{"compound": "Mg5ZnO6", "space_group": "C2/m", "method": "RPBE", "remark": "doubtful: it includes the strain energy of another functional's geometry", "heat of formation [eV/atom]": -2.38}
{"compound": "GeSi3", "space_group": "P-4m2", "system": "In replacing Ge (InGe), site fraction 1/8", "method": "DFT (PBE)", "theoretical max. energy gap near EF [eV]": 0.208, "theoretical energy of the lowest unoccupied state relative to the highest occupied state [eV]": 0.000}
{"compound": "ReMoSe4", "space_group": "Cm", "system": "2D sheet, 1-layer slab", "method": "DFT (PBEsol)", "electron work function [eV]": 4.33}
{"compound": "B4N2PAs", "space_group": "P3m1", "system": "(11-20) slab, 5.9 Å slab", "method": "DFT (LDA)", "remark": "doubtful: it includes the strain energy of another functional's geometry", "surface energy [J/m²]": -0.76}
{"compound": "HfSTe", "space_group": "P3m1", "method": "DFT (LDA)", "N(E) within ~0.4 eV of EF [states/eV per atom]": 0.227}
{"compound": "As4SeS5", "space_group": "Cm", "method": "PBE+D3(BJ)", "electron effective mass m* [mₑ]": 0.29}
{"compound": "WThB4", "space_group": "Cmmm", "system": "(010) slab, 4.8 Å slab", "method": "PET-OMat-S (machine-learned potential)", "surface energy [J/m²]": 2.14}
{"compound": "Si", "system": "(001) slab, H-capped slab of thickness 20.4 Å", "expt.": "bulk Si (diamond cubic, Fd-3m): band gap = 1.12 eV (300 K, absorptance spectroscopy with Tauc analysis)", "method": "GLLB-SC", "theoretical band gap [eV]": 1.41}